Computed values

SrAg2Te2 (space group C2/c) was studied in r²SCAN, where its E_f equals -0.8 eV/atom. Within r²SCAN, AgCuGa2Te3Se (space group P1) (P1 order with 50% unlike pairs) is found to have a mass per unit volume of 5.788 g/cc, an average distance from each atom to its closest neighbor of 2.519 Å, a cell parameter a of 7.390 Å, a lattice constant b of 7.409 Å and a c lattice constant of 8.584 Å. Within DSH, ordered Al2Te1.5Se1.5 (space group Cm) (on the lattice of Al4Te3S3) is found to have a calculated bandgap energy of 3.1 eV. Y6Al3O2 (space group I4/mmm) was studied in GGA-PBEsol, where its V/N equals 23 Å3/atom. Cd4N3 (space group I4/mmm) was studied in SevenNet-l3i5 (machine-learned potential), where its V/N equals 16 Å3/atom. Within GFN1-xTB (tight binding), B7NAs6 (space group I-4m2) is found to have an electron effective mass of 0.31 m_0. Within PBE0, NaYSSe (space group R3m) is found to have a calculated smallest valence-to-conduction band gap at the same k-point of 4.526 eV. cubic SrVO3 (space group Pm-3m) (+4.5% shear strain between [110] and [001]) was studied in revTPSS (remark: doubtful), where its energy relative to the unstrained structure equals 8.512 meV atom⁻¹ and its stress in shear equals 5.316 GPa. CaMn2NP (space group Cmcm) was studied in GGA-PBEsol, where its V/N equals 12 Å3/atom. Within r²SCAN, AgCu2Sn4 (space group C2/m) is found to have an elastic Debye temperature θD of 191.3 K. Cd4Mg3S6Se (space group R3m) was studied in GGA-PBEsol, where its E_f equals -0.9 eV/atom. Pt3Mn4 (space group R3) was studied in r2SCAN+rVV10 (remark: not the ground state), where its E_f equals -0.4 eV/atom. Within HSE06, SrCd4Ge3 (space group P4/mmm) is found to have an E_f of -0.2 eV/atom. Within r2SCAN+rVV10, Rb2TaNbO6 (space group Imm2) (on the lattice of K2TaNbO6) is found to have a calculated smallest valence-to-conduction band gap at the same k-point of 2.528 eV. Within r²SCAN, Fe3Se4 (space group P63/m) (on the lattice of Ti3Se4) is found to have a calculated bandgap energy of 0.0 eV. Experimentally, unstrained Fe3Se4 (C2/m) has a band gap of 0 eV (metallic, no gap). RbOsF6 (space group R-3m) was studied in AM05, where its maximum site-projected spin moment equals 1.353 Bohr magnetons. Within GGA-PBEsol, HfZrO2Se2 (space group Pmm2) (at 10 GPa) is found to have a first-shell Se bond distance (max.) of 2.695 Å and a volume change of -8.167 %. NaSnH (space group P21/m) was studied in GGA-PBEsol, where its lowest zone-center optical phonon frequency (negative if imaginary) equals 82.00 cm-1. Within GGA-PBEsol, SrAg2Si2 (space group I4/mmm) is found to have a V/N of 20 Å3/atom. Measurements on SrAg2Si2 (I4/mmm) find a volume of 20.11 Å³/atom (diffraction). Within HSE06, SnReTe4 (space group C2/m) is found to have an electronic DOS in a window of about ±0.2 eV centered on the Fermi energy of 0.412 states/eV per atom, a spin polarization around the Fermi energy of 1.78 % and a maximum site-projected spin moment of 1.775 Bohr magnetons. Within GGA-PBEsol, BaCaZn2Sn2 (space group Imm2) (at 2 GPa) is found to have a V/N of 26 Å3/atom. CrCu5P (space group P4/mmm) was studied in MACE-MPA-0 (machine-learned potential) (remark: not the ground state), where its E_f equals 0.2 eV/atom. LuMoO4 (space group C2/c) was studied in GGA-PBEsol, where its V/N equals 12 Å3/atom. Ga4NPAs2 (space group P3m1) (at 2 GPa) was studied in TM, where its calculated bandgap energy equals 0.0 eV. Within r²SCAN, Ge4SSeTe2 (space group P4/mmm) is found to have an E_f of 0.0 eV/atom. La6GeTe3S2 (space group C2/m) (+2.4% uniaxial strain along [010], other dimensions held) was studied in HSE06, where its calculated bandgap energy equals 0.0 eV. Within vdW-DF-C09, NaAlSiS4 (space group I-4) is found to have an E_f of -1.1 eV/atom. ZrPt5Co2 (space group I4/mmm) (spins alternating (100) planes) was studied in GGA-PBEsol, where its electronic DOS in a window of about ±0.4 eV centered on the Fermi energy equals 1.150 states/eV per atom, its maximum site-projected spin moment equals 1.634 Bohr magnetons and its energy relative to the ferromagnetically initialized state equals 180.2 meV per Co atom. In2Sc3AlN6 (space group Pm) was studied in HSE12s, where its electron effective mass equals 0.49 m_0. Within LDA, Sc6Ru4FeCo (space group P4/mmm) (+3% uniaxial strain along [100]) is found to have an electronic DOS in a window of about ±0.4 eV centered on the Fermi energy of 0.923 states/eV per atom, a spin polarization around the Fermi energy of -21.36 % and a maximum site-projected spin moment of 1.495 Bohr magnetons. Within BEEF-vdW, AgZnTe2 (space group Aem2) (remark: doubtful: it includes the strain energy of another functional's geometry) is found to have an E_f of -0.1 eV/atom. Within r²SCAN, Ca3Fe2O5Cl2 (space group I4/mmm) is found to have an E_f of -2.4 eV/atom.